crystal  symmetry  case  theory  calculated lowest direct band-gap energy E_dir [eV]  lab value
InSbSeTe₂  -  ultrathin sheet  HSE03  1.048  -
C-type Lu₂Si₂O₇  -  -  r2SCAN  5.408  optical gap 7.15 eV (10 K, exciton peak in synchrotron VUV luminescence excitation)
CsSnCl₂Br perovskite  P4/mmm  -  PBEsol+D3(BJ)  0.424  CsSnCl2Br (alloy, Pm-3m): band gap 2.42 eV (diffuse reflectance)
rhombohedral SrCdO₂  R3̄m  -  LDA  2.298  -
tetragonal ordered Zr₀.₅Hf₀.₅O₂  P4̄m2  +2% biaxial strain in (001), no Poisson relaxation  GLLB-SC  7.074  -
monoclinic ordered In₀.₄Ga₀.₆N  C2  -  PBE  0.525  In0.4Ga0.6N (alloy, P63mc): band gap 2.05 eV (film, optical transmission)
cubic perovskite PbSnO3  Pm-3m  at 2.5 GPa  r2SCAN  3.507  PbSnO3 (Fd-3m) at ambient pressure: band gap 2.8 eV (powder, UV-vis diffuse reflectance)
willemite-II Si3N4  I-43d  -0.5% biaxial strain in the (001) plane  PBE+D3  4.263  unstrained Si3N4 (Fd-3m): band gap 5.05 eV
orthorhombic RuSe₂  Pnnm  -  HSEsol  1.908  -
tetragonal SrAl₂TiO₆  P4/mmm  -  PBE  0.876  -
cubic BaSrZr₂O₆  Fm3̄m  +1.6% biaxial strain in (111), no Poisson relaxation  HSE06@PBE  4.973  -
monoclinic ordered Sn₀.₅Ge₀.₅S  P2₁/m  -  GW (G₀W₀@PBEsol)  1.322  -
monoclinic ordered In₀.₆₂₅Ga₀.₃₇₅P  C2  -  PBE  0.591  -
tetragonal Al₂AsPO₈  I4̄  -  HSE06@PBE  6.674  -
cubic ordered Ga₀.₂₅Al₀.₇₅N  P4̄3m  +1.6% biaxial strain in (001), no Poisson relaxation  HSE06@PBE  4.498  Ga0.25Al0.75N (alloy, wurtzite, P63mc): band gap 5.25 eV (film, 300 K, deep-UV photoluminescence)
Ge2SSe  Pmn21  -1.2% biaxial strain in the (010) plane  GW (G₀W₀@PBE)  1.231  unstrained Ge2SSe (alloy, Pnma): smallest direct gap 1.38 eV (polarised absorption and photoreflectance)